Computed values

When Cd2Ge2As3P in C2, monoclinic is calculated with r²SCAN, the net moment is 0.00 μB per atom.
When Na2Mg2O3 in P2_1/c, monoclinic is calculated with DD-RSH-CAM, the computed band gap is 6.57 eV.
We ran HSE06 on AuSbSO2F6 in P21/c and found that its computed least direct gap is 2.90 eV.
We ran r2SCAN+rVV10, against HSE06's band edges on Sb on Te's site in Bi3InTe6 in R3m and found that its defect's deepest level, from the nearer band edge is 0.07 eV, its defect's donor level, below the conduction-band bottom is 0.42 eV and its dopant acceptor level above the valence-band top is 0.07 eV.
We ran r2SCAN+rVV10 on laitakarite (Bi4Se3) in R-3m, rhombohedral and found that its volume is 30.7 Å³ per atom. In experiments on Bi4Se3 (R-3m), the volume is 30.08 Å³/atom (diffraction).
When Rb2MnV2O7 in P4_2/mnm, tetragonal is calculated with r2SCAN+U, the bulk modulus is 37 GPa.
When U2NiSb4 in P-4m2, tetragonal is calculated with r²SCAN, the density is 9.67 g/cm³, the energy above competing phases is -48 meV/atom, the cohesive energy is 4.28 eV/atom and the states at Fermi level is 0.50 per eV per atom.
When monoclinic silver(I) carbonate is calculated with the study of doping limits (r2SCAN+rVV10, against HSE06's band edges), the n-type doping limit below the conduction-band bottom is 0.46 eV and the p-type doping limit above the valence-band top is -1.11 eV.
We ran HSE06 on BaSeO4 in Pnma and found that its computed least direct gap is 6.23 eV.
We ran r²SCAN on Sr4SnO6 (11-20) in R-3c, rhombohedral and found that its ionization potential is 4.15 eV.
When a neutral missing zinc atom (VZn) in zinc-blende ZnTe is calculated with r2SCAN+rVV10, the change of the net moment by a vacancy is 0.00 μB.
We ran r2SCAN+rVV10 on La2ZnO4 in Cmce, orthorhombic and found that its energy of formation is -3.10 eV per atom.
When Zn4Sn3WP16O48 in P1, triclinic is calculated with r²SCAN, the energy of formation is -2.09 eV per atom.
We ran HSE06 on La17Sn6WO36 in P1 and found that its computed least direct gap is 1.90 eV.
We ran r²SCAN on MnCoGa in I4mm, tetragonal and found that its bulk modulus is 157 GPa.
When La3SbSe2 in Immm, orthorhombic is calculated with r²SCAN, the shear modulus is 35 GPa and the Young's modulus is 89 GPa.